With r2SCAN+SOC, we obtain for ordered Zr₂.₅Ti₀.₅ZnIn₂ (space group I4/mmm) an average DOS within approximately ±0.4 eV of the Fermi level of 0.715 states/eV per atom and an enthalpy of mixing ΔH_mix from the P4/mmm end members Zr₃ZnIn₂ and Ti₃ZnIn₂ of 7.556 meV per atom.
With r2SCAN, we obtain for HgSO₄ (space group Pmn2₁) an arithmetic mean of the Voigt and Reuss shear moduli of 21.56 GPa, a modulus of elasticity (Hill average) of 58.91 GPa, a Poisson's ratio (Hill) of 0.366, a longitudinal sound speed in the polycrystalline material of 3.995 km/s and a polycrystalline transverse sound velocity of 1.837 km/s.
Calculations on RbAcSeTe (space group R3m) (same cell size and shape as KAcSeTe) with HSE06 yield a theoretical bandgap of 2.71 eV.
Calculations on LiScSn₂O₆ (space group R3) (uniaxial strain ∥ [0001]: -2.4%) with PBEsol (remark: without LO-TO splitting) yield a highest optical phonon frequency at Γ of 680 cm-1.
With r2SCAN, we obtain for LaIrCu (space group P6̄m2) an in-plane ρ0 × λ (⊥ c) of 13.49 10⁻¹⁶ Ω m² and a product of resistivity and electron mean free path along the c direction of 28.95 10⁻¹⁶ Ω m².
With r2SCAN, we obtain for Sr₂SiS₄ (space group P2₁/m) a theoretical lowest direct bandgap of 3.577 eV. Experimentally, it has an optical gap of 4.35 eV (roughly, the onset of absorption, at an unstated temperature, by diffuse reflectance, on a powder).
Calculations on Cu₂HgSiSe₄ (space group I4̄2m) with PET-OMat-S (machine-learned potential) yield a volume per atom of 23.2 Å³/atom.
Calculations on Ti₂W₇ (space group P3̄m1) with MACE-MPA-0 (machine-learned potential) yield an arithmetic mean of the Voigt and Reuss shear moduli of 119.5 GPa, a modulus of elasticity (Hill average) of 315.8 GPa, a second-order elastic constant C11 of 445.6 GPa, a second-order elastic constant C12 of 207.9 GPa, a second-order elastic constant C13 of 225.1 GPa and a second-order elastic constant C33 of 454.9 GPa.
Calculations on Li2MgCl4 (space group Cmmm) with PBEsol+D3(BJ) yield a ⟨ε∞⟩ of 2.903 and a mean long-wavelength refractive index of 1.704.
Calculations on AgAl5 (space group P2/m) with PBEsol yield a lowest ω_opt(Γ) (< 0 if imaginary) of 79.97 cm-1.
Calculations on CaZrSb (space group P4/nmm) with OFR2 yield a volume per atom of 26.1 Å³/atom.
Calculations on CsMg₂Cd₂As₃ (space group P4mm) with HSE06 yield a theoretical lowest direct bandgap of 1.663 eV.
With evGW0@r2SCAN, we obtain for elpasolite K₂NaInF₆ a theoretical bandgap of 10.06 eV.
Calculations on Mg₂Hg₄Se₅S (space group Cm) (+0.75% (100) biaxial strain) with HSE06 yield a unit-cell parameter a of 7.346 angstrom, a cell length b of 12.93 angstrom, a unit-cell edge length c of 7.057 angstrom, a crystallographic density Dx of 6.330 g/cm^3, an average nearest-neighbor distance of 2.571 angstrom and a minimum first-shell distance around Se of 2.575 angstrom.
With SevenNet-0 (machine-learned potential), we obtain for CsKAgAs (space group Ama2) a polycrystalline transverse sound velocity of 1.292 km/s and a θD from the mean sound velocity of 130.7 K.
Calculations on ZrRu₂Si (space group Fm3̄m) (uniaxial strain ∥ [001]: -3%) with BLYP yield an E_strained − E_unstrained of 13.31 meV per atom and a σ_uniaxial (tensile > 0) of -9.130 GPa.
With PBEsol+DMFT, we obtain for TiHgSe₂ (space group R3m) (same cell size and shape as ZrHgSe₂) a largest persistent d-electron local moment in the paramagnet of 0.050 Bohr magnetons and a max. d-shell μ_inst of 1.457 Bohr magnetons.
With r2SCAN+rVV10, we obtain for ScZrRu₂ (space group P4/mmm) a volume per atom of 16.7 Å³/atom.
Calculations on Pb2CdTeO6 (space group Fm-3m) with HSE06 yield a volume per atom of 14.1 Å³/atom.
Calculations on tetradymite (Bi₂Te₂S) (uniaxial strain ∥ [112̄0]: -2%) with r2SCAN+rVV10 (remark: without LO-TO splitting) yield a highest optical phonon frequency at Γ of 206 cm-1.
With PBEsol, we obtain for SrZnSb (space group P6₃/mmc) a B0 of 44 GPa.
Calculations on NbMnRuIr (space group F4̄3m) (+1% (111) biaxial strain) with PET-OMat-S (machine-learned potential) yield an E_strained − E_unstrained of 4.173 meV per atom and a ⟨σ∥⟩ (tension positive) of 4.304 GPa.
Calculations on Sr₂PtAgN (space group P4/mmm) with PET-OMAD-S (machine-learned potential) yield an arithmetic mean of the Voigt and Reuss shear moduli of 31.01 GPa, a modulus of elasticity (Hill average) of 79.97 GPa, a second-order elastic constant C11 of 98.15 GPa, a second-order elastic constant C12 of 16.56 GPa, a second-order elastic constant C13 of 41.67 GPa and a second-order elastic constant C33 of 238.5 GPa.
Calculations on Pd8TeS (space group P-4) (-0.8% biaxial strain in the (001) plane) with PBEsol yield a volume per atom of 15.5 Å³/atom.
With r2SCAN, we obtain for LaCuSi (space group P6̄m2) an electrical resistivity at 300 K of 66.3 uOhm cm.
With PBEsol, we obtain for Sc2AlInO6 (space group P21/c) a ⟨ε∞⟩ of 4.726 and a mean long-wavelength refractive index of 2.174.
With N12-SX, we obtain for Mg₂CdO₃ (space group Cmcm) a theoretical lowest direct bandgap of 4.273 eV.
With PBEsol, we obtain for SrLaAgSe₃ (space group Cmcm) a formation enthalpy of -1.56 eV atom⁻¹.
Calculations on ordered Ta₀.₅Nb₀.₅Mo (space group C2/m) with SevenNet-0 (machine-learned potential) yield a formation enthalpy of -0.18 eV atom⁻¹.
With HSE06, we obtain for TlCdFI₂ (space group P2₁/m) a theoretical bandgap of 3.20 eV.
With PET-OMat-S (machine-learned potential), we obtain for Nb₈Ag (space group I4/mmm) (+1% (001) biaxial strain) a lowest ω_opt(Γ) (< 0 if imaginary) of 94.70 cm-1.
Calculations on fluorite-type CuAl₂ (space group Fm3̄m) with r2SCAN yield a volume per atom of 15.7 Å³/atom. In experiments on CuAl2 (I4/mcm), the volume is 14.96 Å³/atom (diffraction).